DFT results

- Sn2ZrO4 (P42/mbc, tetragonal): DFT (PBEsol) energy of formation -2.2 eV/atom
- HfZr2SiO8 (Pmmn, orthorhombic): TPSS hole mass (harmonic mean over directions) 2.210 m_e
- SrPtSn2 (Cmcm, orthorhombic): MS-PBEl density of states within about 0.2 eV of the Fermi level 0.430 states/eV per atom
- MnP-type MoAs (Pnma), +1.5% uniaxial strain along [010], other dimensions held: r2SCAN meta-GGA density of states within about 0.2 eV of the Fermi level 0.553 states/eV per atom, energy relative to the unstrained cell 2.789 meV/atom, uniaxial stress, positive in tension 3.479 GPa
- CuGeO3 (R3c, rhombohedral): DFT (PBEsol) volume 10 Å³/atom; vs measured: CuGeO3 (Pmma): volume 11.98 Å³/atom (diffraction)
- CoPt3Al12 (P4/mmm, tetragonal): TM density of states within about 0.4 eV of the Fermi level 0.409 states/eV per atom
- Ta3Zr2Fe2 (C2/m, monoclinic): PBEsol+DMFT largest lasting moment of a d shell in the paramagnet 0.153 μB, largest instantaneous moment of a d shell 1.720 μB, mass enhancement of the quasiparticles 1.103
- Pd2AuSn4 (R-3m, rhombohedral), at 2.5 GPa: r2SCAN meta-GGA volume 21 Å³/atom
- C12H12S4 (P21/c, monoclinic), at 4 GPa: r2SCAN+D3(BJ) longest distance from S to its first shell of neighbours 1.758 Å, change in volume -14.65 %
- CrMoAs2 (Pmc21, orthorhombic): r2SCAN meta-GGA lattice constant a 3.309 Å, lattice constant b 6.240 Å, lattice constant c 5.844 Å, density 8.197 g/cm³, mean distance to the nearest neighbour 2.450 Å, shortest distance from Cr to its first shell of neighbours 2.412 Å
- MgTiGa2 (P4/mmm, tetragonal): DFT (PBEsol) bulk modulus 93 GPa
- SrCaPt4Sb4 (P4mm), +4.5% biaxial strain in the (001) plane: HSE06 hybrid DFT (remark: doubtful) density of states within about 0.2 eV of the Fermi level 0.429 states/eV per atom
- Zr6VCrMn8 (I4/mmm): DFT (PBEsol) (remark: doubtful) volume 14 Å³/atom
- ordered Hg0.6Zn0.4S (R3m, rhombohedral), (11-20) plane strained biaxially by +1%: Stillinger-Weber (force field) energy relative to the unstrained cell 1.732 meV/atom, mean in-plane stress, positive in tension 1.183 GPa
- Hf3VO8 (P-4m2, tetragonal): r2SCAN meta-GGA density 9.381 g/cm³, mean distance to the nearest neighbour 2.013 Å, lattice constant a 3.509 Å, lattice constant c 10.27 Å, mean distance from the V site to its 8 nearest neighbours 2.145 Å
- La3CuSnSe7 (P63, hexagonal), (0001) plane strained biaxially by +2%: r2SCAN meta-GGA lattice constant a 10.98 Å, lattice constant c 6.230 Å, density 5.878 g/cm³, mean distance to the nearest neighbour 2.600 Å, shortest distance from Cu to its first shell of neighbours 2.389 Å, longest distance from Cu to its first shell of neighbours 2.389 Å; vs measured: unstrained La3CuSnSe7 (hexagonal, P63): a = 10.721, c = 6.277 Å, density 6.1208 g/cm³ (calculated from X-ray cell)